Computed values

Compound; Space group; Case; Theory; Remark; Result; experiment
UBi2O6(11-20) surface; P-3m1; thickness t = 3.9 Å; HSE06; -; ionization potential 6.9 eV; -
CsKOs2F12; R-3m; -; r2SCAN; -; mean electron effective mass 5.75 electron masses; -
GeSb2Te4; Pbam; sheet, 2 layers; rev-vdW-DF2; -; electron affinity 4.2 eV; -
Cd7ZnTe8; P3m1; point defect Cl_Te (site 3 of 8), 1 out of 24; r2SCAN; -; substitution energy 0.4 eV; -
bismuth selenobromide; P63mc; 2D form, 4-layer stack; HSE06+D3; doubtful: two programs disagree under rev-vdW-DF2; calculated band gap 1.2 eV; bulk BiSeBr (Pnma): band gap 1.5 eV (experimental value quoted from Springer Materials)
Ba2Mg6Ga3; P31m; point defect Pb_Ga, 1 out of 9; HSE06; doubtful: it includes the strain energy of another functional's geometry; substitution energy -0.6 eV; -
D022 VAl3; I4/mmm; Y substituting for V, 1 in 9; PBEsol; -; density of states within about 0.4 eV of the Fermi level 0.342 states/eV per atom; -
MnCoGe; Pnma; (010) surface, 7.4 Å film; PET-OMat-S (machine-learned potential); -; surface energy 1.8 J/m²; -
TiBi; P4/nmm; 2D form, layer number N = 1; r2SCAN; doubtful: it includes the strain energy of another functional's geometry; formation energy -0.2 eV per atom; -
BeHg4Te5; Cm; -; r2SCAN+D4; doubtful: the gap is so narrow that the bands may be crossed or inverted; calculated smallest direct gap 0.125 eV; -
Pt2AuTe3; P-3m1; (0001) surface, 5.1 Å film; HSE06; -; calculated smallest direct gap 0.779 eV; -
La5AgIn4; P4/mmm; -; HSE12; -; density of states within about 0.2 eV of the Fermi level 0.500 states/eV per atom; -